Computed values

| formula | space group | case | measured | method | remark | result |
|---|---|---|---|---|---|---|
| PaCoGe | Pnma | (211) surface, no spin | - | DFT (r2SCAN) | - | E_vac − E_VBM 3.8 eV |
| tetragonal PrLiTe | I4/mmm, #139 | - | - | r2SCAN+rVV10 | - | formation energy from the elements -1.2 eV atom⁻¹ |
| beta-PbO2 | P42/mnm | - | volume = 13.88 Å³/atom (diffraction) | DFT (r2SCAN) | - | mean atomic volume 14 A^3/atom |
| rock-salt strontium telluride (100) | Fm3̄m, #225 | - | - | r2SCAN+rVV10 | - | E_vac − E_VBM 4.7 eV |
| tetragonal Zn₂Cd₂BaSe₄S | P4̄m2, #115 | - | - | r2SCAN+rVV10 | - | K_0 58 GPa |
| beta-K2SO4-type barium orthosilicate | - | - | - | r2SCAN0 | - | high-frequency relative permittivity 3.11; frequency of the softest optical mode at the Brillouin-zone center 48 cm^-1; highest optical phonon frequency for q → 0 including the nonanalytic term 1012 cm^-1 |
| tetragonal Be₂PoTe | I4̄2d, #122 | temperature: 300, mass of: Po, mass: 127.6 | - | Boltzmann equation in r2SCAN+rVV10, with Po's mass set to 127.6 | - | Tr(κ_ph)/3 at T = 300 K from the phonon Boltzmann equation at the r2SCAN level, with one atomic species assigned a different mass 71.42 W m⁻¹ K⁻¹; largest eigenvalue of κ_lat (r2SCAN, phonon BTE, T = 300 K, one element's mass altered) 74.40 W m⁻¹ K⁻¹; r2SCAN BTE phonon thermal conductivity κ_ph in the direction of poorest heat conduction at 300 K, with one element assigned a different mass 65.45 W m⁻¹ K⁻¹; κ_L,max/κ_L,min at 300 K (r²SCAN, BTE, mass of one element modified) 1.14; direction-averaged κ_L at 300 K without isotope scattering (r2SCAN phonon BTE, modified atomic mass for one element) 98.44 W m⁻¹ K⁻¹; mean fractional linewidth ⟨Γ/ω⟩ at T = 300 K from the phonon BTE (r2SCAN, one element assigned a different mass) 0.24 % |
| PdIBr | P212121 | - | - | DFT (r2SCAN) | - | crystal density 5.49 g cm⁻³; decomposition energy (negative if stable) 14 meV/atom; crystal binding energy relative to isolated atoms 2.58 eV atom⁻¹ |
| Zr2BeB3 | P6/mmm | - | - | DFT (r2SCAN) | - | K_0 206 GPa |
| monoclinic HfNiSi₂O₇ | C2, #5 | temperature: 300 | - | Boltzmann equation in r2SCAN+U | - | r2SCAN+U BTE mode-averaged phonon linewidth normalized by frequency at 300 K 2.60 %; coherence fraction κ_C/κ_L at 300 K (r2SCAN+U, BTE) 9.00 % |
| monoclinic mercurous oxide | Cm, #8 | - | - | r2SCAN+D4 | - | formation energy from the elements -0.2 eV atom⁻¹ |
| orthorhombic Fe₈Mn₆V₃TiSi₆ | Pmmm, #47 | double counting: fixed, bands: r2scan, kelvin: 600 | - | r2SCAN+DMFT at 600 K with a fixed double counting, paramagnetic, with an assumed rate for phonons | - | DMFT resistivity at 600 K 844 micro-ohm cm; DMFT thermopower in the paramagnetic state at 600 K -86 uV/K |
| ReB | P-6m2 | - | - | DFT (PBEsol) | - | crystal density 15.63 g cm⁻³; decomposition energy (negative if stable) 47 meV/atom; N(E_F) 0.27 per eV per atom |
| trigonal Ga₄ZnSe₅ | P3̄m1, #164 | gap: HSE06, wavelength: 589, thickness: 500 | - | r2SCAN with spin-orbit coupling, by independent particles and with the shift to HSE06's gap | - | polarization anisotropy of the absorption onset with spin-orbit coupling 1.08 eV; upper limit of solar power conversion efficiency (PCE) for a 500 nm film with SOC included 20.1 %; ε_∞ (IPA+SOC) 6.71 |
| LuZnF5 | C2/c | - | - | DFT (r2SCAN) | - | crystal density 5.66 g cm⁻³; decomposition energy (negative if stable) 56 meV/atom; crystal binding energy relative to isolated atoms 5.02 eV atom⁻¹ |
| orthorhombic Co₂NiCaO₆ | Cmcm, #63 | - | - | r2SCAN+rVV10 | - | net magnetic moment μ 0.0 Bohr magnetons per atom |
| V11ReSi4 | P-4m2 | - | - | DFT (r2SCAN) | - | K_0 219 GPa |
| tetragonal YTlTe₄ (110) | P4/mcc, #124 | - | - | r2SCAN+rVV10 | - | surface energy γ 0.4 J/m² |
| rhombohedral Sc₃KTe₄ (101̄7) | R3̄m, #166 | - | - | DFT (r2SCAN) | perhaps lowered by a distortion | surface energy γ 0.5 J/m² |
| hexagonal TaTiN₂ | P6₃/mmc, #194 | - | - | DFT (r2SCAN) | - | intermediate-to-maximum principal plasma frequency ratio 0.76; solar-weighted absorptance of a planar surface 44 %; T_vis (daylight, 10 nm thick film) 25 %; plasmonic quality factor −ε_1/ε_2 at 633 nm 0.00; reflectance R at λ = 633 nm 51 %; variation of reflectance R with polarisation at 633 nm 4 points |
| orthorhombic SnTi₃O | Cmcm, #63 | - | - | DFT (r2SCAN) | - | K_0 146 GPa |
| rhombohedral Ca₇Si₁₆O₃₉ | R3̄, #148 | - | - | DFT (r2SCAN) | - | mean atomic volume 15 A^3/atom |
| tetragonal ZnCdSi₂P₄ | I4̄, #82 | - | - | r2SCANh | - | calculated E_g (direct) 2.18 eV; calculated SOC-corrected band gap 2.17 eV; crystal density 3.71 g cm⁻³; decomposition energy (negative if stable) 13 meV/atom |
| orthorhombic Sr₁₄Ge₁₁N₆ (010) | Pmmn, #59 | - | - | r2SCAN+rVV10 | - | workfunction 3.1 eV |